Calculated properties

rhombohedral Ge3Si (R3m) | HSE06 hybrid DFT | theoretical band gap: 0.87 eV
orthorhombic NbZr3N4 (Cmmm), applied [001]–[100] shear of +2.25% | DFT (PBE) | theoretical band gap: 0.00 eV
2H-SnS2 (P-3m1), uniaxial strain ∥ [1-100]: +2%, transverse dimensions constant | GW (G0W0@PBE) | theoretical band gap: 1.94 eV [experiment: unstrained SnS2 (2H polytype, hexagonal layered, P-3m1): band gap 2.25 eV (single crystal, 300 K, FTIR optical absorption)]
Sc3Ga2AlN6 (Cm), at 16 GPa | r²SCAN+D3(BJ) | theoretical band gap: 2.24 eV
orthorhombic Y2Sc5AlN8 (C222) | optB86b-vdW | theoretical band gap: 0.19 eV
alpha-GeSe, (100) biaxial strain, ε = -2% | DFT-LDA | theoretical band gap: 0.00 eV [experiment: unstrained GeSe (orthorhombic, Pnma): band gap 1.1 eV (indirect)]
trigonal MgBe2P2 (P-3m1), with the lattice vectors of MgBe2As2 | GW (G0W0@PBE) | theoretical band gap: 1.60 eV
tetragonal SrHfO3 (I4/mcm), +1.5% biaxial strain in the (001) plane | DFT (PBEsol) | theoretical band gap: 3.90 eV [experiment: unstrained SrHfO3 (cubic perovskite, Pm-3m): band gap 6.1 eV]
SnGe3 (P3m1), -2.4% uniaxial strain along [0001] | HSEsol | theoretical band gap: 0.00 eV
half-Heusler TiNiSi, -3.6% equibiaxial strain in (110), other strain components zero | GW (G0W0@PBE) | theoretical band gap: 1.04 eV
trigonal GaAlBi2 (P3m1), (0001) biaxial strain, ε = +3% | WC | theoretical band gap: 0.00 eV
trigonal Mo2SSe3 (P-3m1), (0001) biaxial strain, ε = +1.5% | r²SCAN+rVV10 | theoretical band gap: 0.53 eV
cubic Ga2NAs (F-43m) | HSE06 hybrid DFT | theoretical band gap: 0.00 eV
InGaS2, free-standing 2D crystal, with the lattice vectors of InGaSe2 | HSE06@PBE | theoretical band gap: 2.01 eV
hexagonal InP (P63/mmc) | revTPSS | theoretical band gap: 0.00 eV [experiment: InP (cubic (-43m), F-43m): band gap 1.35 eV]
trigonal Se (P3121) | PBE+D3(BJ) | theoretical band gap: 0.47 eV [experiment: band gap 1.86 eV]
hexagonal In2GaAlO6 (P-6m2), applied [0001]–[11-20] shear of +3% | HSE06@PBE | theoretical band gap: 3.13 eV
anti-Ruddlesden-Popper Ca4P2O, (110) biaxial strain, ε = +2.25% | HSE06@PBE | theoretical band gap: 2.27 eV
monoclinic BaSrTi2O6 (Pm), at a pressure of 1.5 GPa | DFT (PBEsol) | theoretical band gap: 1.98 eV [experiment: Ba0.5Sr0.5TiO3 (alloy, Pm-3m): optical gap 3.2 eV (film, spin-coated at 8000 rpm on Si, annealed at 850 C, Tauc plot from reflectance)]
K3NaCr2O8 (P-3m1) | DFT-LDA | theoretical band gap: 2.92 eV
monoclinic HfWO4 (Pc) | MS2 | theoretical band gap: 0.00 eV
rhombohedral Hf3Ti3N4 (R32), at a pressure of 16 GPa | DFT (PBEsol) | theoretical band gap: 0.00 eV
monoclinic TiSiO4 (P2), -1.5% [001] uniaxial strain | DFT (PBE) | theoretical band gap: 4.03 eV
tetragonal Co3NiSi8 (I4/mmm) | DFT (PBE) | theoretical band gap: 0.00 eV
monoclinic Al2TaNbO8 (Cm) | AM05 | theoretical band gap: 3.05 eV
cubic BaZrO3, -2.25% equibiaxial strain in (001), other strain components zero | GW (G0W0@PBEsol) | theoretical band gap: 4.74 eV [experiment: unstrained BaZrO3 (cubic perovskite, Pm-3m): band gap 5.3 eV]
tetragonal RbZn4As3 (P4/mmm) | HSE06 hybrid DFT | theoretical band gap: 0.72 eV [experiment: band gap 0.58 eV (polycrystal, Arrhenius fit of intrinsic resistivity above 595 K)]
Be12Pt (I4/mmm) | WC | theoretical band gap: 0.00 eV
Au2CuInSb (P3m1) | PW91 | theoretical band gap: 0.00 eV
tetragonal Zr2GeSiO8 (I-4), (100) biaxial strain, ε = -1% | HSE06@PBE | theoretical band gap: 6.02 eV
Sc2InGaN4 (P3m1), P3m1 order with 40% unlike pairs | PBE0 | theoretical band gap: 3.02 eV
monoclinic Ta3W2Ru5 (P2/m), (001) biaxial strain, ε = -2% | r2SCAN meta-GGA | theoretical band gap: 0.00 eV